Task: estimate the PBE+U result for orthorhombic PtNiV2O6 [Pbam].
Answer: highest spin magnetic moment among all atomic sites 1.780 Bohr magnetons

Task: estimate the PBE+D3(BJ) result for γ-Ge3N4 (ε_biax = -1.5% in the (001) plane).
Answer: V/N 10.1 Å³/atom

Q: What does PBE+D3(BJ) give for trigonal Ga3Al3As2PSb3 [P31c] (remark: doubtful: it includes the strain energy of another functional's geometry)?
A: The E_form is -0.20 eV per atom.

Q: What does PET-MAD-S 1.6 (machine-learned potential) give for orthorhombic RuCu2Al6 [Cmcm]?
A: The G_VRH is 37.06 GPa, the modulus of elasticity (Hill average) is 99.35 GPa, the highest Γ-point phonon frequency of the simulation cell is 334.2 cm⁻¹ and the relative energy vs. I4/mmm ordering is 10.62 meV/atom.

Task: estimate the HSE06+D3(BJ) result for zinc blende MgTe.
Answer: computed electronic band gap 3.25 eV
As measured, MgTe (F-43m) has a band gap of 3.67 eV (2 K).

Task: estimate the HSE03 result for monoclinic TaNbO5 [P21/m] ([100]–[010] shear strain: +3.38%).
Answer: computed minimum direct band gap 3.850 eV

Q: What does DFT (PBE) give for monoclinic Cu2SnO3 [Cc] (remark: doubtful: the gap is so narrow that the bands may be inverted)?
A: The hole effective mass (harmonic mean over directions) is 5.324 mₑ.

Q: What does DFT (PBE) give for tetragonal W5Mo2 [I4/mmm]?
A: The computed electronic band gap is 0.00 eV.

Q: What does DFT (PBE) give for tetragonal Ta5Ge3 [I4/mcm] (ε_biax = -1% in the (001) plane)?
A: The DOS within ~0.4 eV of E_F is 0.380 states/eV per atom, the E(ε) − E(0) is 4.089 meV/atom and the average in-plane stress (tensile positive) is -3.843 GPa.

Task: estimate the SevenNet-l3i5 (machine-learned potential) result for trigonal YBiIn2O6 [P-3m1].
Answer: K_0 131 GPa

Q: What does DFT-LDA give for cubic Si8Ge7C [F-43m]?
A: The DOS within ~0.4 eV of E_F is 0.102 states/eV per atom.

Q: What does Stillinger-Weber (force field) give for Cd3ZnTe2Se2 [Cmm2] (+1.5% uniaxial strain along [010], other dimensions held)?
A: The E(ε) − E(0) is 1.747 meV/atom and the tension-positive uniaxial stress is 1.248 GPa.

Task: estimate the HSE06@PBE result for chalcopyrite BeSiAs2.
Answer: computed minimum direct band gap 1.627 eV

Task: estimate the SevenNet-l3i5 (machine-learned potential) result for tetragonal Hf2Au [I4/mmm] (remark: without LO-TO splitting).
Answer: highest phonon wavenumber at q = 0 (without LO–TO splitting) 147 cm⁻¹

Task: estimate the DFT-LDA result for L12 NiPt3 [Pm-3m].
Answer: lowest zone-center optical phonon frequency (negative if imaginary) 125.7 cm⁻¹

Q: What does SevenNet-l3i5 (machine-learned potential) give for tetragonal TiNiSi2 [P4/mmm] (ε_biax = +0.75% in the (010) plane)?
A: The V/N is 13.0 Å³/atom.